Computed values

Sn5Ge5Si6 [Cm] by PBEsol → cell length a 27.98 Å, cell length b 4.106 Å, lattice constant c 7.202 Å, crystallographic density D<sub>x</sub> 4.668 g/cm^3, mean nearest-neighbour (NN) spacing 2.475 Å, conventional-cell β 104.6 °
Sb<sub>2</sub>Se<sub>2</sub>Te [R-3m] by PBE+D3(BJ) → cell length a 4.109 Å, lattice constant c 28.58 Å, crystallographic density D<sub>x</sub> 6.307 g/cm^3, mean nearest-neighbour (NN) spacing 2.880 Å, shortest center-to-vertex distance in the Te coordination polyhedron 3.132 Å, longest Te bond length in the first coordination shell 3.132 Å; vs measured: a = 4.12, c = 29.5 Å (hexagonal, single crystal, approximate, end of single-phase solid solution range)
hafnium tritelluride (HfTe<sub>3</sub>), isolated sheet by PBEsol → cell length a 3.744 Å, cell length b 5.906 Å, mean nearest-neighbour (NN) spacing 2.903 Å, height difference Δz between the highest and lowest atoms 6.768 Å
HfZrTi<sub>2</sub>Si<sub>8</sub> [Cm] by PBE → cell length a 7.235 Å, cell length b 7.242 Å, lattice constant c 7.320 Å, crystallographic density D<sub>x</sub> 5.274 g/cm^3, mean nearest-neighbour (NN) spacing 2.538 Å, conventional-cell β 104.3 °
Mo<sub>2</sub>SSe<sub>3</sub> [Pmn2<sub>1</sub>], -1.6% biaxial strain in the (001) plane by r2SCAN+D3(BJ) → cell length a 3.216 Å, cell length b 5.566 Å, lattice constant c 12.96 Å, crystallographic density D<sub>x</sub> 6.599 g/cm^3, mean nearest-neighbour (NN) spacing 2.452 Å, shortest center-to-vertex distance in the S coordination polyhedron 2.389 Å
Pt<sub>4</sub>SiGe<sub>3</sub> [Pm], +2% biaxial strain in the (100) plane by r2SCAN → cell length a 5.634 Å, cell length b 3.745 Å, lattice constant c 6.223 Å, crystallographic density D<sub>x</sub> 12.98 g/cm^3, mean nearest-neighbour (NN) spacing 2.462 Å, shortest center-to-vertex distance in the Pt coordination polyhedron 2.388 Å
SiCO<sub>4</sub> [C2] by PBE → cell length a 9.033 Å, cell length b 5.267 Å, lattice constant c 7.091 Å, crystallographic density D<sub>x</sub> 2.054 g/cm^3, mean nearest-neighbour (NN) spacing 1.411 Å, conventional-cell β 93.80 °
Mg<sub>2</sub>MnGaAl<sub>2</sub> [C2/m] by PBE → cell length a 8.755 Å, cell length b 5.409 Å, lattice constant c 8.496 Å, conventional-cell β 90.40 °
InGaSeTe [Fmmm] by PBE → cell length a 6.640 Å, cell length b 11.76 Å, lattice constant c 11.99 Å, crystallographic density D<sub>x</sub> 5.549 g/cm^3, mean nearest-neighbour (NN) spacing 2.733 Å, shortest center-to-vertex distance in the Ga coordination polyhedron 2.468 Å
MoReS<sub>2</sub>Te<sub>2</sub> [P3m1], +1% biaxial strain in the (0001) plane by PBE+D3(BJ) → cell length a 3.315 Å, lattice constant c 25.77 Å, crystallographic density D<sub>x</sub> 8.145 g/cm^3, mean nearest-neighbour (NN) spacing 2.534 Å, shortest center-to-vertex distance in the Mo coordination polyhedron 2.438 Å, longest Mo bond length in the first coordination shell 2.693 Å
Cs3Bi [P63/mmc] by r2SCAN → cell length a 8.840 Å, lattice constant c 6.497 Å, crystallographic density D<sub>x</sub> 4.590 g/cm^3, mean nearest-neighbour (NN) spacing 3.960 Å; vs measured: Cs3Bi (cubic, Fd-3m): density = 5.01 g/cm³ (calculated density)
SrMn<sub>2</sub>As<sub>2</sub> [P-3m1], +1.6% biaxial strain in the (0001) plane by PBE → cell length a 4.289 Å, lattice constant c 7.223 Å, crystallographic density D<sub>x</sub> 5.013 g/cm^3, mean nearest-neighbour (NN) spacing 2.589 Å, shortest center-to-vertex distance in the Sr coordination polyhedron 3.176 Å, longest Sr bond length in the first coordination shell 3.176 Å; vs measured: unstrained SrMn2As2 (trigonal CaAl2Si2-type, P-3m1): a = 4.296, c = 7.3 Å (300 K, hexagonal setting, powder XRD Rietveld)
hcp magnesium by PBEsol → cell length a 3.175 Å, lattice constant c 5.153 Å, crystallographic density D<sub>x</sub> 1.794 g/cm^3, mean nearest-neighbour (NN) spacing 3.162 Å; vs measured: a = 3.209, c = 5.21 Å (hcp, 298 K), density = 1.74 g/cm³ (cast)
SnZnO<sub>2</sub> [Pm] by PBE → cell length a 4.940 Å, cell length b 3.501 Å, lattice constant c 11.19 Å, crystallographic density D<sub>x</sub> 5.566 g/cm^3, mean nearest-neighbour (NN) spacing 2.082 Å, conventional-cell β 91.31 °
Ge<sub>4</sub>S<sub>2</sub>SeTe [Cm], +3% uniaxial strain along [001] by PBEsol → cell length a 12.97 Å, cell length b 3.935 Å, lattice constant c 6.912 Å, crystallographic density D<sub>x</sub> 5.362 g/cm^3, mean nearest-neighbour (NN) spacing 2.557 Å, shortest center-to-vertex distance in the Ge coordination polyhedron 2.425 Å
CsFeS<sub>2</sub> [Immm] by r2SCAN → cell length a 5.462 Å, cell length b 7.198 Å, lattice constant c 12.06 Å, crystallographic density D<sub>x</sub> 3.543 g/cm^3, mean nearest-neighbour (NN) spacing 2.550 Å, shortest center-to-vertex distance in the S coordination polyhedron 2.227 Å; vs measured: a = 5.42, b = 7.13, c = 11.92 Å (diffraction, on the paper's own axes), density = 3.64 g/cm³ (X-ray density, X-ray diffraction)